DFT results

bismuthinite (Bi2S3) in Pnma by rVV10 → cell volume per atom 26 Å³ per atom; vs observed: volume = 25.35 Å³/atom (diffraction)
Au2CdSiS3Te in Cm by HSE06 → cell volume per atom 24 Å³ per atom
In7Zn2 in P-31m by r2SCAN (remark: doubtful: it relaxed to a cell whose proportions differ from the given one's by over 8%) → cell volume per atom 24 Å³ per atom
Ga3N2P in I-4m2 by r2SCAN → cell volume per atom 14 Å³ per atom
hexagonal ZrAgAl in P-6m2, -1.5% uniaxial deformation along [0001] by PBEsol → cell volume per atom 18 Å³ per atom
Au2CuSbSe4 in I-42m by BEEF-vdW → cell volume per atom 27 Å³ per atom
L21 TiCu2Al, -1.5% uniaxial deformation along [110] by EAM (force field) → cell volume per atom 15 Å³ per atom; vs observed: unstrained TiCu2Al (Fm-3m): volume = 13.66 Å³/atom (diffraction)
orthorhombic PtNi3Al4 in Cmmm by r²SCAN-L → cell volume per atom 13 Å³ per atom
orthorhombic Re5Ga in Cmmm, under biaxial strain of -1.5% in the (100) plane by PBEsol → cell volume per atom 14 Å³ per atom
tetragonal Sc3AuGa2 in P4/mmm by r2SCAN → cell volume per atom 19 Å³ per atom
cubic RuCu2Al in F-43m by HSE06 → cell volume per atom 13 Å³ per atom
defect chalcopyrite manganese gallium selenide by B3LYP → cell volume per atom 27 Å³ per atom; vs observed: volume = 24.76 Å³/atom (diffraction)